## V3Cr [Fm-3m], on the lattice of V3Mo
GGA-PBEsol results
net spin moment: 0.00 Bohr magnetons per atom

## MnCo2AuN [#123]
r²SCAN+rVV10 results
net spin moment: 1.37 Bohr magnetons per atom

## TaCo2Al [Fm-3m]
r²SCAN results
net spin moment: 0.50 Bohr magnetons per atom
expt.: saturation moment per atom 0.375 μB (L2_1)

## NaPVO4 [#82], with the lattice vectors of NaBVO4
HSE results
net spin moment: 0.43 Bohr magnetons per atom

## ZnMnP [#129]
LDA results
remark: doubtful: it relaxed to a cell whose proportions differ from the given one's by over 8%
net spin moment: 0.09 Bohr magnetons per atom

## GdAuSTe [#166]
rVV10 results
net spin moment: 1.74 Bohr magnetons per atom

## Rh2Cu3 [#139], P = 16 GPa
rev-vdW-DF2+SOC results
remark: doubtful
net spin moment: 0.10 Bohr magnetons per atom

## Fe3Ge [Pm-3m], -1.6% biaxial strain in the (001) plane
GGA-PBEsol results
net spin moment: 1.55 Bohr magnetons per atom
expt.: unstrained Fe3Ge (cubic, Pm-3m): saturation moment per atom 1.65 μB

## EuMgZnAl [#216], P = 1.5 GPa
PBEsol+SOC results
net spin moment: 1.70 Bohr magnetons per atom

## CuSO4 (copper(II) sulfate) [#82]
r²SCAN results
net spin moment: 0.17 Bohr magnetons per atom

## Rb2MnF5Br [I4mm]
RS-DDH results
net spin moment: 0.33 Bohr magnetons per atom

## SrPdMnSiGe [#5]
HISS results
net spin moment: 0.87 Bohr magnetons per atom

## Ni7Zn [#225]
GGA-PBEsol results
net spin moment: 0.39 Bohr magnetons per atom

## ErScO2 [#166]
PBEsol+SOC results
net spin moment: 0.64 Bohr magnetons per atom

## CoRh2Pt [#119], with the lattice vectors of RuRh2Pt
HSEsol results
net spin moment: 0.92 Bohr magnetons per atom

## VNiC [#189], with the lattice vectors of TiNiC
GGA-PBEsol results
net spin moment: 0.08 Bohr magnetons per atom

## V2MoWO10 [#81]
LDA results
remark: not the ground state
net spin moment: 0.12 Bohr magnetons per atom

## MgMn3STe3 [Amm2]
r²SCAN results
remark: not the ground state
net spin moment: 1.88 Bohr magnetons per atom

## Fe2NiB2 [P2/m]
MGGAC results
net spin moment: 1.08 Bohr magnetons per atom

## CoPdAg2In [#156], biaxial ε_∥ = +0.8%, (0001) plane
r²SCAN results
net spin moment: 0.42 Bohr magnetons per atom

## Mn3ZnC [#221]
WC results
net spin moment: 1.42 Bohr magnetons per atom
expt.: saturation moment per atom 0.948 μB (perovskite, ferromagnetic, per Mn atom)

## MnRu2Sn [Fm-3m]
WC results
remark: not the ground state
net spin moment: 0.77 Bohr magnetons per atom

## Pb2FeNbO6 [Fm-3m]
WC results
remark: not the ground state
net spin moment: 0.49 Bohr magnetons per atom

## Fe2CoIr6 [P-31m]
HISS results
net spin moment: 0.99 Bohr magnetons per atom

## ScTiMn4 [F-43m]
PBEsol+SOC results
net spin moment: 0.25 Bohr magnetons per atom

## Pd4Ni [#139], ε_[110] = +2%, uniaxial
GGA-PBEsol results
net spin moment: 0.41 Bohr magnetons per atom

## hexagonal FeGe [P6/mmm], -1.5% biaxial strain in the (10-10) plane
GGA-PBEsol results
net spin moment: 0.60 Bohr magnetons per atom
expt.: unstrained FeGe (cubic B20, P213): saturation moment per atom 0.5 μB

## Dy2O2Se [#164]
HSE03 results
net spin moment: 2.00 Bohr magnetons per atom

## EuPdGe3 [I4mm], on the lattice of EuNiGe3
r²SCAN results
net spin moment: 1.35 Bohr magnetons per atom

## L10 CoPd
GGA-PBEsol results
net spin moment: 1.12 Bohr magnetons per atom
expt.: CoPd (Fm-3m): saturation moment per atom 1.16 μB (extrapolated to 0 K and infinite field, magnetic induction)

## FePd4Au [#47]
BLYP results
net spin moment: 0.68 Bohr magnetons per atom

## Ti4Al [#87], with the lattice vectors of Zr4Al
HISS results
net spin moment: 0.96 Bohr magnetons per atom